According to OFR2, AuPd4In (Cmmm, #65) has a volume of 15.8 Å³/atom. According to SevenNet-0 (machine-learned potential), Cu2SiTe3 (Cm, #8) has a volume of 26.7 Å³/atom. At the PET-OMat-S (machine-learned potential) level, Co5Pt2 (C2/m, #12) shows a volume of 12.3 Å³/atom. According to r2SCAN meta-GGA, GdNi4In (F-43m) has a volume of 14.4 Å³/atom. At the rev-vdW-DF2 level, Ti2MnPt2CuAl2 (P-4m2, #115) shows a volume of 14.0 Å³/atom. At the HSE06 hybrid DFT level, NiPd2CuSn4 (C2/m, #12) shows a volume of 18.9 Å³/atom. At the HSE06 hybrid DFT level, CaAu4In2 (I4/mmm, #139) shows a volume of 20.8 Å³/atom. At the rigid-ion Morse (force field) level, ZrSn2O6 (P-31m) shows a volume of 12.1 Å³/atom. According to r2SCAN-L, Heusler MnRu2Sb has a volume of 15.1 Å³/atom. According to r2SCAN meta-GGA, PdCu8 (I4/mmm, #139) has a volume of 11.9 Å³/atom. At the rev-vdW-DF2 level, ScGe2SbTe5 (P3m1, #156) (under 1 GPa pressure) shows a volume of 28.5 Å³/atom. According to r2SCAN meta-GGA, Ir2Ni2Ge3Si (Pm, #6) has a volume of 14.4 Å³/atom. According to SevenNet-0 (machine-learned potential), Ca2HgO2I2 (C2/m, #12) has a volume of 25.9 Å³/atom. At the MACE-MPA-0 (machine-learned potential) level, gamma titanium monoaluminide (+0.75% uniaxial deformation along [110]) shows a volume of 16.2 Å³/atom. At the r2SCAN+D3(BJ) level, In4PbGe3Te4 (Pm, #6) (+2.25% equibiaxial strain in (001)) shows a volume of 33.8 Å³/atom. According to r2SCAN meta-GGA, Rb2TaNbO6 (Imm2) has a volume of 13.5 Å³/atom. According to r2SCAN meta-GGA, niobium monoarsenide (I41md, #109) (-2.25% uniaxial deformation along [110]) has a volume of 17.4 Å³/atom. As measured, unstrained NbAs (I41md) has a volume of 17.39 Å³/atom (diffraction). According to MACE-MPA-0+D3(BJ) (machine-learned potential), Hf2Zr2S7Se (P3m1, #156) (+1% uniaxial deformation along [0001]) has a volume of 22.4 Å³/atom. At the GGA-PBEsol level, Mg4Sn3 (Immm, #71) shows a volume of 23.1 Å³/atom. According to HSE06 hybrid DFT, NpOs2Si2 (I4/mmm, #139) has a volume of 16.8 Å³/atom. At the GGA-PBEsol level, Cu2HgSnSSe3 (Cm, #8) shows a volume of 23.3 Å³/atom. At the r2SCAN+D3(BJ) level, C3H6N8 (P-1, #2) shows a volume of 8.3 Å³/atom. Experiment gives it a volume of 8.57 Å³/atom (150 K, diffraction). At the r2SCAN meta-GGA level, W4Ru2CoCu (Amm2, #38) (+2% uniaxial deformation along [001]) shows a volume of 14.2 Å³/atom. At the rVV10 level, C12H12S4 (C2/m, #12) (under 4.5 GPa pressure) shows a volume of 9.2 Å³/atom.